Compound	Symmetry	Case	Theory	Volume [Å³ per atom]	experiment
monoclinic W5Se8	C2/m, no. 12	-	GGA-PBEsol	19.2	-
cubic LiO (lithium peroxide)	Fm-3m, no. 225	-	r²SCAN	7.9	LiO (P63/mmc): volume = 8.47 Å³/atom (diffraction)
hexagonal Ti6Ga2P	P-62m, no. 189	-	GGA-PBEsol	15.5	-
orthorhombic Mn2N (dimanganese nitride)	Pnnm, no. 58	biaxial ε_∥ = +1%, (001) plane	r²SCAN	10.2	-
C6H12AgN2O8	P-1	-	r²SCAN+D3(BJ)	9.1	-
tetragonal Ta6TiRu	I4/mmm, no. 139	-	PET-MAD-S 1.6 (machine-learned potential)	17.2	-
kesterite copper zinc tin sulfide	-	-	vdW-DF2	23.0	volume = 20.02 Å³/atom (293 K, diffraction)
MnOs6Al5	Cmmm	-	GGA-PBEsol	13.3	-
rhombohedral CH6BF4N3	R3m, no. 160	-	PET-OMat-S+D3(BJ) (machine-learned potential)	9.3	volume = 9.73 Å³/atom (diffraction)
rhombohedral AgAl4	R-3m, no. 166	uniaxial strain ∥ [1-100]: -3.6%	EAM (force field)	16.5	-
chalcopyrite zinc tin arsenide	-	-	GGA-PBEsol	25.0	volume = 25.04 Å³/atom (diffraction)
tetragonal BaLa2O2	I4/mmm, no. 139	biaxial ε_∥ = +1%, (110) plane	r²SCAN	35.3	-